C6H5Cu2N5 (P21/c): calculated and measured properties

Volume: calculated: r2SCAN+rVV10 10.88 Å³/atom | experiment: 11.68 Å³/atom (100 K, diffraction)